First-principles data

formula, space group, case, theory, remark, result, experimental value
Rb₂Sb₂Si, Ibam, "+1% biaxial strain in the (010) plane, other dimensions held", GGA-PBEsol, -, "energy relative to the unstrained cell 1.094 meV/atom; mean in-plane stress, positive in tension 0.448 GPa", -
Ag8Sn2Sb, C2/m, -, r²SCAN, -, calculated band gap 0.0 eV, -
S₈Sn₂TiV, P2/m, -1% biaxial strain in the (001) plane, r2SCAN+D3(BJ), -, lattice constant a 5.654 Å; lattice constant b 6.949 Å; lattice constant c 6.253 Å; density 4.006 g/cm³; mean distance to the nearest neighbour 2.436 Å; shortest distance from S to its first shell of neighbours 2.395 Å, -
SSe₃SnTi, Cm, +2% biaxial strain in the (100) plane, HSE06+D3(BJ), -, calculated band gap 0.0 eV, -
B₂Ge₂H₁₂N₂, P2₁/c, -, rVV10, -, energy of formation -0.1 eV/atom, -
Co₄Ni₂Pd₅Pt, P1, P1 order with 25% unlike pairs, r²SCAN, -, density of states within about 0.4 eV of the Fermi level 0.842 states/eV per atom; spin polarisation near the Fermi level -64.82 %; largest spin moment on one atom 2.178 μB; energy relative to the P1 order with 40% unlike pairs -10.49 meV/atom, -
Ga4SbAs3, P63mc, -, LAK, -, volume 26 Å³/atom, -
CoLa₂Ni₄Si₃, P4̄m2, -, SevenNet-l3i5 (machine-learned potential), -, lowest optical phonon at the zone centre (negative if imaginary) 53.53 cm⁻¹, -
ordered SnS₁.₂Te₀.₈, P3m1, -, r2SCAN+D3(BJ), -, density 5.401 g/cm³; mean distance to the nearest neighbour 2.696 Å; lattice constant a 3.832 Å; lattice constant c 31.34 Å; mean distance from the Sn site to its first shell of neighbours 2.627 Å, -
MnPb₃Ru₄, I4/mmm, +1.6% biaxial strain in the (001) plane, HISS, -, net moment 0.0 μB/atom, -
Ba3Ag2Sb4, C2/m, +1.5% shear strain between [001] and [010], HISS+SOC, -, energy relative to the unstrained cell 0.349 meV/atom; shear stress 0.220 GPa, -
Pb4ZnS2Se3, R-3m, -, GGA-PBEsol, doubtful: the cell is unstable against strain in DFT, shear modulus (Hill average) 15.63 GPa; Young's modulus (Hill average) 43.16 GPa; elastic constant C11 73.40 GPa; elastic constant C12 58.51 GPa; elastic constant C13 48.22 GPa; elastic constant C33 87.84 GPa, -
NbO₇Y₃, Pnma, -, HSE, -, density 5.402 g/cm³; mean distance to the nearest neighbour 2.082 Å; lattice constant a 7.376 Å; lattice constant b 10.50 Å; lattice constant c 7.491 Å; mean distance from the Y site to its first shell of neighbours 2.340 Å, -
TiSnZrS6, P-31c, -, rev-vdW-DF2, -, volume 22 Å³/atom, -
Ag₂Cu₄Ni₃Sn₃, P3m1, -, MS-B86bl, doubtful: it includes the strain energy of another functional's geometry, energy of formation 0.0 eV/atom, -
Ta3TiC2Si2, P3m1, -, r²SCAN, -, elastic constant C33 354.9 GPa; elastic constant C44 190.7 GPa; Poisson's ratio (Hill average) 0.302; longitudinal speed of sound in a polycrystal 5.797 km/s; transverse speed of sound in a polycrystal 3.089 km/s; elastic Debye temperature 431.6 K, -
anatase TiO2, I41/amd, -, PBEsol+U, -, calculated smallest direct gap 2.823 eV, "smallest direct gap 3.98 eV (anatase, experiment quoted from earlier work)"
C₆Cs₂FeLiN₆, Fm3̄m, -, MACE-MPA-0 (machine-learned potential), -, volume 18 Å³/atom, volume 18.46 Å³/atom (diffraction)
ZnRhF6, P3, -, GGA-PBEsol, -, largest spin moment on one atom 0.847 μB; energy relative to the R-3 order 45.33 meV/atom, -
Pd3Sn7, Im-3m, -, MS2, doubtful: it includes the strain energy of another functional's geometry, energy of formation -0.3 eV/atom, -
GeLiNaO₆Te, R3, -, GW (G0W0@r2SCAN), -, calculated band gap 6.3 eV, -
Cd2AlO4, I4/mmm, -, r2SCAN+D4, doubtful: it includes the strain energy of another functional's geometry, energy of formation -1.7 eV/atom, -
Pt3Ni4Cu, I4/mmm, at 15 GPa, rMS-RPBEl, doubtful, net moment 0.5 μB/atom, -
AsBiLa₂, P4/mmm, at 1.5 GPa, SCAN+rVV10, -, density of states within about 0.2 eV of the Fermi level 0.085 states/eV per atom, -
AuPb₂Pt, P3̄m1, -, HSE, doubtful: it includes the strain energy of another functional's geometry, energy of formation -0.2 eV/atom, -
Co₃Ge₃MoSi, P1, -, vdW-DF-C09, -, density of states within about 0.2 eV of the Fermi level 0.818 states/eV per atom, -
BiS₂SnY₄, P2/m, -, r²SCAN, -, volume 26 Å³/atom, -
CdPb₃SSe₃, P4mm, -1% biaxial strain in the (001) plane, GGA-PBEsol, -, "energy relative to the unstrained cell 2.642 meV/atom; mean in-plane stress, positive in tension -1.557 GPa", -
Cu₃Ir₂Pt₂, C2/m, -, PET-OMat-S (machine-learned potential), -, bulk modulus 206 GPa, -
MnO₆Pt₃, Cmmm, -, r²SCAN, not the ground state, largest spin moment on one atom 4.397 μB, -
AgF₆LiRb, P3̄1c, -, GGA-PBEsol, "doubtful: the average over energy may be far from the value at the Fermi level itself, and can even change the other way", density of states within about 0.4 eV of the Fermi level 0.606 states/eV per atom, -
Fe4PtPdNi2, Cmmm, -, TASK, -, net moment 1.8 μB/atom, -